First-principles data

Compound  Symmetry  System  lab value  Functional  Remark  Result
cubanite (CuFe₂S₃)  -  -  a = 6.23, b = 11.12, c = 6.46 Å (diffraction, on the paper's own axes)  optB86b-vdW  -  a-axis lattice constant 6.196 Å; lattice constant b 10.841 Å; c lattice constant 6.280 Å
Tl₂Ba₂CaCu₂O₈  I4/mmm  -  volume = 14.52 Å³/atom (diffraction)  vdW-DF-cx  -  average volume per atom 14.6 A^3/atom
C14 ZrAl2  P63/mmc  -  a = 5.282, c = 8.748 Å (Zn2Mg type)  PBE  -  a-axis lattice constant 5.294 Å; c lattice constant 8.768 Å
Ce3Pd3Bi4  I-43d  -  -  revTPSS  -  average volume per atom 24.4 A^3/atom
wurtzite InN  P6₃mc  at the r2SCAN geometry  cohesive energy = 175.2 kcal/mol  RPA  -  binding energy per atom relative to free atoms 3.66 eV/atom
LiN₃  C2/m  -  formation enthalpy = 10.79 kJ/mol, or 0.02797 eV/atom (thermochemical measurement)  RPBE  -  E_f 0.01 eV/atom
xenotime ErPO₄  -  -  highest zone-centre phonon = 1058 cm⁻¹ (295 K, micro-Raman)  vdW-DF2  without LO-TO splitting  highest Γ-point phonon frequency 968 cm-1
CsDyCdSe₃  Cmcm  -  band gap = 2.57 eV (single crystal, (010) face)  r²SCAN+D3  4f levels left out  calculated smallest valence-to-conduction band separation at the same k-point 2.71 eV
CdP₄  P2₁/c  at the r2SCAN geometry  band gap = 1.15 eV (monoclinic, polycrystal, thermal gap from electrical measurements, resistivity and Hall constant)  G0W0@r²SCAN  -  calculated smallest valence-to-conduction band separation at the same k-point 1.20 eV
K2S  Fm-3m  -  formation enthalpy = -380.6 kJ/mol (powder, 298.15 K, National Bureau of Standards selected value from evaluated thermochemical measurements)  revPBE  -  E_f -1.03 eV/atom
GdAg2  I4/mmm  -  volume = 21.84 Å³/atom (diffraction)  AM05  -  average volume per atom 21.1 A^3/atom
SrCd₂Sb₂  P3̄m1  -  volume = 30.04 Å³/atom (diffraction)  vdW-DF-cx  -  average volume per atom 29.8 A^3/atom
rock salt TaC  Fm3̄m  -  shear modulus = 220 GPa (B1, 300 K), Young's modulus = 560 GPa, Poisson's ratio = 0.24 (face centered cubic), C11 = 550 GPa (B1, single crystal, neutron data), C12 = 150 GPa (B1, single crystal, neutron data)  MS2  -  isotropic modulus of rigidity 233 GPa; isotropic modulus of elasticity E 572 GPa; ν (polycrystalline) 0.227; elastic tensor component C11 786 GPa; elastic tensor component C12 130 GPa; elastic tensor component C13 130 GPa
beta-pyrochlore CsOs₂O₆  -  -  a = 10.149 Å (β-pyrochlore)  revPBE  -  a-axis lattice constant 10.305 Å
O'3-NaNiO₂  -  -  -  PBEsol  in its own antiferromagnetic order  net magnetic moment μ 0.00 Bohr magnetons per atom
Li₂In₂SiSe₆  Cc  geometry optimized at the r²SCAN+rVV10 level  band gap = 2.54 eV (powder)  an optimally tuned hybrid with spin-orbit coupling  -  calculated smallest valence-to-conduction band separation at the same k-point 3.03 eV